Computed values

According to DFT-r2SCAN, MgTaO3 (R32) has an energy of formation of -2.8 eV per atom.
According to DFT-HSE06, Zr9VO20 (P1) has a volume of 12 Å³ per atom.
At the DFT (HSE06) level, MgSn2VO6 (R-3) shows a band gap of the HSE06 run from which G0W0 starts of 1.07 eV.
At the DFT-r2SCAN level, Hf5NbC6(10-1) surface (C2/m) shows a surface energy of 1.8 J/m².
Experimentally, GeSe (Pnma) has a volume of 22.91 Å³/atom (diffraction). At the r²SCAN+rVV10 level, rock-salt germanium monoselenide shows a volume of 22 Å³ per atom.
At the DFT-r2SCAN level, Pa2ZnC2 (I4/mmm) shows an energy of formation of -0.4 eV per atom.
At the r²SCAN+rVV10 level, Cu5InTe4 (P1) shows an energy of formation of -0.1 eV per atom.
According to DFT-r2SCAN, Mn3IrAl2 (Amm2) has a largest atomic moment of 3.54 μB, a magnetisation of 0.00 T, a size of the spin polarisation at Fermi level of 0.00 % and a lead of parallel spins over the best other order of -158.9 meV per magnetic atom.
According to r²SCAN+rVV10, BiInWSe5 (P-1) has an energy of formation of -0.5 eV per atom.
Measurements on NdS2 (P4/nmm) find a volume of 21.65 Å³/atom (diffraction). According to DFT-r2SCAN, NdS2 (Pnma) has a volume of 22 Å³ per atom.
According to DFT-r2SCAN, AuGeN (P2_1/m) has an energy of formation of 0.0 eV per atom.
At the DFT-r2SCAN level, BiPtRhIrO6 (P2/m) shows a net moment of 0.0 μB per atom.